## wurtzite silicon carbide (10$\bar{1}$0) surface, H-terminated 10.6 Å slab
DFT (PBEsol) results
ionization energy: 4.96 eV

## CoPdGe (100) surface in P4/nmm, 7.1 Å thick film
DFT (PBEsol) results
net magnetic moment: 0.27 μB/atom

## InGa3Al2N6 in P3m1, neutral N vacancy (site 1 of 6), 36-atom cell
PBE+D3(BJ) results
remark: doubtful
net spin moment of the cell: 0.122 μB
largest spin moment on one atom: 0.025 μB

## LuGaO$_3$ in P3m1, Zr substituting for Lu (Zr$_\text{Lu}$), -3.6% biaxial strain in the (0001) plane (indexed on the ordered cell), 25% Zr doping
DFT (PBE) results
remark: doubtful
net spin moment of the cell: 0.000 μB
largest spin moment on one atom: 0.000 μB

## ScGaAl$_2$P$_4$ (110) surface in P4/mmm, 5.2 Å thick film
r2SCAN+rVV10 results
work function: 4.79 eV

## vanadium pentoxide in Pnma, Cl substituting for O (Cl$_\text{O}$) (site 2 of 4), substitution level 1/20
PBE+U results
net spin moment of the cell: 0.998 μB
largest spin moment on one atom: 0.986 μB

## Hf$_2$ZrTiO$_8$ in Pm, neutral O self-interstitial (O$_\text{i}$), 24-site supercell, all Δμ = 0 relative to the elemental phases
DFT (PBE) results
remark: doubtful: it includes the strain energy of another functional's geometry
formation energy: 2.23 eV

## GeGa$_2$Te$_4$, neutral missing Ga atom (v$_\text{Ga}$) (site 1 of 2) in a sheet, 28-site supercell, all Δμ = 0 relative to the elemental phases
PET-OMAD-S (machine-learned potential) results
formation energy: 1.26 eV

## K2Ba3Sr3 in R3m, (11-20) surface, 10.6 Å film
DFT (PBE) results
work function: 2.44 eV

## MoReS$_2$Te$_2$ (110) surface in Imm2, 5.1 Å thick film
DFT (r2SCAN) results
density of states within about 0.2 eV of the Fermi level: 0.400 states/eV per atom

## hcp Pd in P63/mmc, (10-10) surface, 11.8 Å film
MEAM (force field) results
surface energy: 1.44 J/m2
experiment: Pd (fcc, Fm-3m): mean surface energy 2.1 J/m²

## In$_2$NP in P3m1
MACE-MPA-0+D3(BJ) (machine-learned potential) results
formation energy: 0.01 eV/atom

## Mg$_2$ZnO$_3$ in C2/m, neutral Zn-on-Mg antisite (Zn$_\text{Mg}$), biaxial ε$_∥$ = -1% in (11$\bar{2}$0) ({110} in cubic indices), 24 atoms/cell
DFT (PBEsol) results
mean outward shift of the defect site's first shell of neighbours: 0.025 Å
largest shift of a host atom: 0.030 Å

## MgCdZn$_2$O$_4$ in Pm
MACE-MPA-0 (machine-learned potential) results
energy of mixing from CdZnO2 and MgZnO2 in the P3m1 structure: 0.446 meV/atom

## ordered Cd$_{0.25}$Zn$_{0.75}$O in P3m1
HSEsol results
calculated smallest direct gap: 1.586 eV
experiment: Cd0.25Zn0.75O (alloy, P63mc): band gap 2.46 eV (film, near-band-edge luminescence)

## CaHfNP in R3m, (11-20) surface, 7.0 Å film
rev-vdW-DF2 results
ionization energy: 4.06 eV